As measured, bulk Cd2 Cu1 In1 Se4 (alloy, F-43m) has a band gap of 1.05 eV. At the DFT-PBEsol level, Cd2 Cu1 In1 Se4(010) surface (No. 8) (thickness t = 8.4 Å) shows a calculated minimum direct band gap of 0.758 eV.
According to DFT-r2SCAN, Cu2 Ga9 Sc3 (No. 12) has a unit-cell parameter a of 10.54 Å, a lattice constant b of 11.73 Å and a c-axis length of 4.013 Å.
According to DFT-PBEsol, a neutral lithium interstitial (Li_{i}) in F6 Li2 V1 (No. 136) (36-atom simulation cell) has a total spin magnetic moment of the cell of 5 Bohr magnetons and a maximum local spin moment of 1.010 Bohr magnetons.
According to DFT-HSE06, the (010) surface of Ti2ZnGe3 (Amm2) (7.3 Å film) (remark: doubtful: the cells may differ in a second way, such as a distortion that only some of them made, so their differences needn't come from the stated change) has a density of states N(E) averaged over approximately E_F ± 0.2 eV of 0.449 states/eV per atom.
At the DFT (LDA) level, Al3 Au2 Ni1 Sc2 Zr1(010) surface (No. 38) (thickness t = 18.7 Å) shows a density of states N(E) averaged over approximately E_F ± 0.2 eV of 0.655 states/eV per atom.
According to DFT-PBEsol, O substituting for H (1-fold site) in Ca4Rh3H12 (Im-3m) (1 in 24) has a density of states N(E) averaged over approximately E_F ± 0.4 eV of 0.100 states/eV per atom.
At the DFT (LDA) level, a neutral vacancy on the tellurium sublattice (V_{Te}) (next to 1 Hf and 2 Zr) in ordered Hf0.75Zr0.25S1.25Te0.75 (No. 6) (24-atom simulation cell) (remark: doubtful: the moment doesn't fit the electron count, so bands are partly filled on this k-mesh) shows a calculated energy separation between the highest filled and lowest empty states of 0.000 eV.
At the DFT-PBEsol level, an aluminum-for-platinum substitution (Al_{Pt}) in Hf1 Mg1 Pt1 Zn1 (No. 216) (dopant: Al, 12.5%) shows a density of states N(E) averaged over approximately E_F ± 0.4 eV of 0.361 states/eV per atom.
According to r2SCAN+D3(BJ), a 2D slab of Mo1 S4 Ta1 (No. 51) (3-layer stack) has a mean nearest-neighbour distance of 2.423 Å, a vertical distance between the top and bottom atoms of 15.33 Å and a mean spacing of neighbouring layers of 6.108 Å.
According to HSEsol, Cu1 Ga2 Ti6(10-10) surface (No. 189) (thickness t = 12.6 Å) has a calculated bandgap energy of 0.00 eV.
According to SevenNet-l3i5 (machine-learned potential), Pt substituting for Sn in CoSn2 (I4/mcm) (1 in 16) has a substitutional energy of -0.28 eV.
According to HISS, C2 O1 Zr3 (No. 12) has a density of states N(E) averaged over approximately E_F ± 0.4 eV of 0.213 states/eV per atom.
At the PET-OMat-S (machine-learned potential) level, a carbon-for-nitrogen substitution (C_{N}) (next to 3 Mg, 1 Ti and 2 Zr) in ordered MgZr0.5Ti0.5N2 (No. 10) (1 in every 16 substituted) shows a substitutional energy of 3.58 eV.
According to DFT-PBEsol, Mn2 O8 V3 (No. 12) has a density of states N(E) averaged over approximately E_F ± 0.4 eV of 0.534 states/eV per atom, a spin polarization P close to the Fermi level of 39.58 % and a maximum local spin moment of 3.853 Bohr magnetons.
At the vdW-DF3-opt2 level, Rh1 Sn4(001) surface (No. 142) (thickness t = 11.6 Å) shows a density of states N(E) averaged over approximately E_F ± 0.2 eV of 0.468 states/eV per atom.
According to DFT-HSE06, neutral arsenic on the palladium site (As_{Pd}) (12-fold site) in As1 Pd5 Zr1 (No. 123) (28-atom supercell, referenced to the pure elements) (remark: doubtful: it includes the strain energy of another functional's geometry) has a formation energy E_f of 1.63 eV.